Q: What does DFT (PBE) give for Si [I-43m] (at 0.5 GPa)?
A: The lattice constant a is 10.08 Å, the density is 2.094 g/cm³, the mean distance to the nearest neighbour is 2.352 Å, the shortest distance from Si to its first shell of neighbours is 2.346 Å, the longest distance from Si to its first shell of neighbours is 2.410 Å and the change in volume is -0.617 %.
In the lab, Si (Fd-3m) shows a density of 2328 kg/m³ (300 K, n-type).

Q: What does PBEsol+D3 give for Li2CdSnS4 [I-42m, No. 121]?
A: The elastic Debye temperature is 253.0 K.

Q: What does r2SCAN meta-GGA give for Pb4Se3S [Pm-3m]?
A: The volume is 29 Å³ per atom.

Q: What does DFT (PBEsol) give for PtVCSn [P3m1, No. 156] (P = 12 GPa)?
A: The density of states within about 0.2 eV of the Fermi level is 0.575 states/eV per atom.

Task: estimate the PBE+D3 result for ordered ZnSe0.5Te0.5 [P3m1, No. 156] (under biaxial strain of -1.5% in the (11-20) plane, other dimensions fixed) (remark: without LO-TO splitting).
Answer: highest zone-center phonon frequency 237 cm⁻¹

Q: What does DFT-LDA give for Mn3FeNi12 [P4/mmm, No. 123] ((001)-plane biaxial strain: +3%)?
A: The net magnetic moment is 1.1 μB per atom.

Task: estimate the DFT (PBE) result for BiSbTe3 [Immm, No. 71].
Answer: formation energy 0.0 eV per atom

Task: estimate the MS2 result for a nanosheet of ordered In0.75Ga0.25Se (+4.8% in-plane uniaxial strain perpendicular to the shortest lattice vector).
Answer: electron affinity 4.7 eV

Task: estimate the HSE06@PBE result for ordered WS0.5SeTe0.5 [Cm, No. 8].
Answer: calculated smallest direct gap 1.639 eV

Task: estimate the HSE06 hybrid DFT result for ZrSSe [P3m1, No. 156].
Answer: calculated smallest direct gap 2.030 eV

Q: What does DFT (PBE) give for rock-salt HfC [Fm-3m, No. 225]?
A: The volume is 13 Å³ per atom.

Q: What does DFT-LDA give for ordered W0.5Mo0.5Te2 [Cm, No. 8]?
A: The calculated band gap is 0.8 eV.

Task: estimate the WC result for a nanosheet of CrOCl.
Answer: largest spin moment on one atom 2.859 μB

Task: estimate the DFT (PBEsol) result for CsCl-type KI ((110)-plane biaxial strain: +0.8%) (remark: doubtful).
Answer: hole mass (harmonic mean over directions) 0.778 m_e

Q: What does DFT (PBE) give for WS2 [P4_2/mnm, No. 136] (remark: doubtful: it includes the strain energy of another functional's geometry)?
A: The formation energy is -0.4 eV per atom.
When WS2 (hexagonal, P63/mmc) is measured, the formation enthalpy is -259.4 kJ/mol (298 K).

Task: estimate the DFT (PBEsol) result for zinc-blende ZnSe.
Answer: shear modulus (Hill average) 28.91 GPa, Young's modulus (Hill average) 75.58 GPa, elastic constant C11 89.33 GPa, elastic constant C12 53.37 GPa and elastic constant C44 39.74 GPa
In the lab, ZnSe (F-43m) shows a shear modulus of 28.9 GPa (polycrystal, ultrasonic pulse-echo overlap), a Young's modulus of 71 GPa (polycrystal), a C11 of 81 GPa (cubic ZnS structure), a C12 of 48.8 GPa (298 K) and a C44 of 44.05 GPa (cubic, single crystal, 298 K).